wulfenite (PbMoO4) (space group I41/a) / GGA-PBE / average volume per atom: 15.7 A^3/atom [experiment: volume = 14.90 Å³/atom (diffraction)]
orthorhombic Hg2Te3Zn (space group Imm2), (0 1 0)-oriented surface, film thickness 6.9 Å / GGA-PBE / electron affinity χ: 4.11 eV
cubic AgMg2Zn (space group Fm-3m), (1 1 0)-oriented surface, film thickness 7.0 Å / GGA-PBE / mean nearest-neighbour distance: 2.862 Å / z_max − z_min of the slab's atomic positions: 4.820 Å / minimum nearest-neighbour distance: 2.840 Å
In2NAs (space group R3m), (11-20) surface, 7.7 Å film / GGA-PBEsol / mean nearest-neighbour distance: 2.244 Å / z_max − z_min of the slab's atomic positions: 7.130 Å / minimum nearest-neighbour distance: 2.088 Å
hcp strontium (space group P63/mmc), (10-10)-oriented surface, film thickness 10.8 Å / GGA-PBEsol (remark: doubtful) / density of electronic states g(E) within roughly 0.2 eV on either side of the Fermi level: 1.508 states/eV per atom
monoclinic AgHfRbTe3 (space group P21/m), (0 1 0)-oriented surface, film thickness 4.2 Å / GGA-PBEsol / surface energy per unit area: 0.27 J m-2
H-phase AlNTi2 / GGA-PBE / average volume per atom: 13.2 A^3/atom
monoclinic Al3B3Ga2N8 (space group Pm) / rev-vdW-DF2 / calculated energy band gap: 3.43 eV